According to r2SCAN meta-GGA, Al6Zr7Sc (P-6m2, No. 187) has a cell volume per atom of 20 Å³ per atom.
At the DD-RSH-CAM with spin-orbit coupling level, Sr5Ca3Nb8Si4O28 (P1) shows an offset of the lowest direct gap above the band gap calculated with DD-RSH-CAM of 0.05 eV.
According to DFT (PBEsol), Ga3Ba8 (P-1, No. 2) has a net magnetization of 0.0 Bohr magnetons per atom.
According to r2SCAN+rVV10, Cs4AuI3 (P4/mmm) has a ΔHf of -1.4 eV per atom.
At the HSE06 hybrid DFT level, AuCu11Sr3RbO16 (Cm, No. 8) shows a highest magnetic moment on any atom of 0.70 Bohr magnetons, a saturation magnetization of 0.03 T and an energy advantage of parallel spin alignment over the best alternative arrangement of -99 meV per magnetic atom.
At the evGW0 from r2SCAN level, CrVO4-type InPO4 (Cmcm) shows a smallest direct gap from eigenvalue self-consistent GW0 of 6.25 eV.
At the r2SCAN meta-GGA level, ordered Mg0.9375Zn0.0625S (Cmm2, No. 35) shows a net magnetization of 0.0 Bohr magnetons per atom.
At the the study of doping limits (r2SCAN, against HSE06's band edges) level, Mg9CaSi10As20 (P2_1, No. 4) shows an EC − EF at the n-type doping limit of 0.77 eV, a lowest Fermi level attainable by p-type doping, referenced to the VBM of 0.63 eV and a minimum of the electron and hole doping limits of 0.63 eV.
At the r2SCAN+rVV10 level, V2O5 (P1, No. 1) shows a cell volume per atom of 12 Å³ per atom. Experimentally, V2O5 (Pmmn) has a volume of 12.80 Å³/atom (292 K, diffraction).
At the HSE06, as a correction to r2SCAN+rVV10 level, CdSrGeS4(110) (Ama2, No. 40) (against: water) shows an ionisation potential at the HSE06 level of 6.85 eV and an EA (HSE06) of 3.51 eV.
At the r2SCAN+U+rVV10 level, Ni4MgO8 (R-3m, No. 166) shows a net magnetization of 0.0 Bohr magnetons per atom.
At the r2SCAN meta-GGA level, Fe2CoGa (F-43m) shows a rigidity modulus of 58 GPa and an elastic modulus (E) of 156 GPa.